crystal, symmetry, expt., functional, remark, largest site-resolved magnetic moment [Bohr magnetons], μ0M [T], absolute spin polarisation at the Fermi level [%], "lowest energy among non-FM spin configurations, referenced to FM [meV per magnetic atom]"
Mn₃AlC, Pm3̄m, "ordered moment 1.25 μB (perovskite type, for Mn), net moment 0.72 μB/atom (extrapolated to 0 K, from the saturation magnetisation, on an induction-melted alloy)", GGA-PBEsol, -, 1.09, 0.81, 37, 23
CuV8O20, C2, -, r2SCAN meta-GGA, the magnetic order is undecided, 0.25, 0.03, 80, -1